First-principles data

Compound  Symmetry  experiment  Theory  Total magnetic moment per atom [μB per atom]
Ti<sub>5</sub>Ta<sub>2</sub>Nb<sub>4</sub>  #12  -  r2SCAN  0.00
KLiTcCl6  P-31c  -  r2SCAN+rVV10  0.00
Ca<sub>3</sub>Gd<sub>2</sub>Sb<sub>3</sub>O<sub>14</sub>  #12  -  r2SCAN  0.59
Ba<sub>4</sub>CuRe<sub>2</sub>O<sub>12</sub>  #12  -  r2SCAN+U  0.05
CsGaVF<sub>6</sub>  #149  -  r2SCAN+U  0.00
La4PdC  C2/c  -  r2SCAN  0.10
Sr<sub>6</sub>Ge<sub>2</sub>NS  #14  -  r2SCAN+rVV10  0.10
EuRhAl<sub>4</sub>Si<sub>2</sub>  #123  saturation moment per atom = 0.875 μB (tetragonal ordered KCu4S3-type, single crystal, 1.8 K, isothermal magnetization)  r2SCAN  0.00
Ca<sub>4</sub>NiGa  #15  -  r2SCAN  0.05
Ti<sub>3</sub>Cu<sub>2</sub>O  #213  -  r2SCAN  0.00
Cu3RhF9  Cc  -  r2SCAN+U  0.08
YbTcSi<sub>2</sub>O<sub>7</sub>  #5  -  r2SCAN  0.00
CoAlAm<sub>3</sub>S<sub>7</sub>  #173  -  r2SCAN  1.58
CrFeP  #189  -  r2SCAN  0.00
Pd<sub>9</sub>Pt<sub>2</sub>Ag  #123  -  r2SCAN  0.30
C4H12CoO9  Cc  -  r2SCAN+U+rVV10  0.12